crystal & symmetry & case & functional & lattice constant a [Å] & lattice constant b [Å] & lattice constant c [Å] & density [g/cm³] & mean distance to the nearest neighbour [Å] & shortest distance from S to its first shell of neighbours [Å] & lab value \\
\hline
C5H4N2O3S2 & P-1, No. 2 & 1 GPa & r2SCAN+D3(BJ) & 5.678 & 7.244 & 8.778 & 2.063 & 1.232 & 1.731 & C5H4N2O3S2 (P-1): a = 5.833, b = 7.459, c = 9.197 Å (293 K, X-ray diffraction, on the paper's own axes) \\